DFT results

[r2SCAN] V3Cr4 [No. 148]: a = 10.80 angstrom, lattice constant c = 4.997 angstrom
[r2SCAN] tetragonal double perovskite strontium zinc tungstate, substitutional K impurity at the Sr site, on 1 of 6 sublattice sites: calculated energy gap between occupied and unoccupied states = 0.000 eV
[r2SCAN] TiVO4 (001) surface [No. 12], thickness t = 6.2 Å: electron affinity = 5.77 eV
[LDA] Ca3Mg4Ge4 [No. 12], neutral Ca monovacancy (13-fold site), 33-atom supercell, referenced to the pure elements (remark: doubtful: it includes the strain energy of another functional's geometry): ΔEf = 2.26 eV
[LDA] Y3Ni2CuAl3 [No. 189]: density of states N(E) averaged over approximately EF ± 0.2 eV = 0.664 states/eV per atom
[PBEsol+DMFT] Ti2GaN MAX phase, substitutional vanadium impurity at the Ga site, on 1 of 8 sublattice sites: largest long-lived d-shell local moment in the paramagnetic state = 2.018 Bohr magnetons, maximum instantaneous local moment of a d shell = 2.651 Bohr magnetons
[mBEEF] Mn3Pt [Pm-3m], (111) surface, 4.1 Å film: calculated band gap = 0.00 eV [measured: bulk Mn3Pt (cubic L1_2, Pm-3m): band gap 0 eV (metallic, no gap)]
[PBEsol] Mg4GaSn [No. 123]: atomic volume = 23.9 A^3/atom
[PET-OMat-S (machine-learned potential)] CoNi14Cu [No. 38], neutral Cu antisite on the Ni site (site 6 of 7), 48-atom supercell, referenced to the pure elements: ΔEf = 0.15 eV
[PBEsol] CoSb2O3Br2, substitutional S impurity at the O site (site 2 of 2) in a sheet, on 1 of 12 sublattice sites (remark: not the ground state; doubtful): electron affinity = 4.60 eV
[LDA] Ag2CuVTe4 [P-42m], neutral Cu vacancy, 32-atom cell, from the pure elements (remark: doubtful: it includes the strain energy of another functional's geometry): ΔEf = 0.70 eV
[r2SCAN] Sr2IrZn7 [No. 115]: density of states N(E) averaged over approximately EF ± 0.4 eV = 0.439 states/eV per atom
[WC] ScZrBi [I4/mmm], Ta substituting for Zr, 1 in 10 (remark: doubtful: it includes the strain energy of another functional's geometry): ΔE_sub = 0.89 eV
[LDA] Ba2P7I [No. 11], neutral Ba monovacancy (next to 1 I and 10 P), 40 atoms per supercell (remark: doubtful: the moment doesn't fit the electron count, so bands are partly filled on this k-mesh): total spin magnetic moment of the cell = 0.952 Bohr magnetons, maximum atom-resolved spin moment = 0.127 Bohr magnetons
[optB86b-vdW] In3AlN3As [No. 156], substitutional S impurity at the As site, on 1 of 4 sublattice sites: density of states N(E) averaged over approximately EF ± 0.4 eV = 0.055 states/eV per atom
[PBEsol] AlGeO3 [P-31m], (11-20) surface, 7.3 Å film: valence band maximum below the vacuum level = 7.31 eV
[r2SCAN+SOC] Hf6CuGa2 [No. 189], substitutional Ge impurity at the Ga site, on 1 of 6 sublattice sites (remark: doubtful: it includes the strain energy of another functional's geometry): ΔE_sub = -0.50 eV
[r2SCAN+D3(BJ)] Hf3Si2 [No. 127], substitutional Ir impurity at the Si site, on 1 of 12 sublattice sites: ΔE_sub = 0.93 eV
[r2SCAN] FePTe [No. 14]: calculated lowest direct band-gap energy E_dir = 1.082 eV
[PET-MAD-S 1.6 (machine-learned potential)] Sr3Ca4 [No. 139] (remark: doubtful: it relaxed to a cell whose proportions differ from the given one's by over 8%): E_f = 0.01 eV atom⁻¹
[r2SCAN+rVV10] W2MoSe2Te4 [No. 187], substitutional Fe impurity at the Mo site, on 1 of 4 sublattice sites (remark: doubtful: the moment doesn't fit the electron count, so bands are partly filled on this k-mesh): total spin magnetic moment of the cell = 2.268 Bohr magnetons, maximum atom-resolved spin moment = 3.047 Bohr magnetons
[PBEsol] In3AlGa3P2As5 [Cm]: E_f = -0.28 eV atom⁻¹
[HSE06] Ag2Al (010) surface [No. 11], thickness t = 10.4 Å (remark: doubtful: it includes the strain energy of another functional's geometry): surface formation energy = 0.98 J m⁻²
[r2SCAN] Mg2YPd3 [No. 123], substitutional Ca impurity at the Y site, on 1 of 4 sublattice sites: density of states N(E) averaged over approximately EF ± 0.4 eV = 0.386 states/eV per atom